First-principles data

In the lab, CuGaO2 (Pna21) shows an optical gap of 1.47 eV (at an unstated temperature, by diffuse reflectance, on a powder). PBEsol gives delafossite copper(I) gallium oxide ([11̄00]–[0001] shear strain: +1.12%) a theoretical Eg (direct) of 1.650 eV.
GW (G0W0@r2SCAN) predicts that trigonal Ba₂SrZr₂TiO₉ (#164) has a theoretical band-gap energy of 4.29 eV.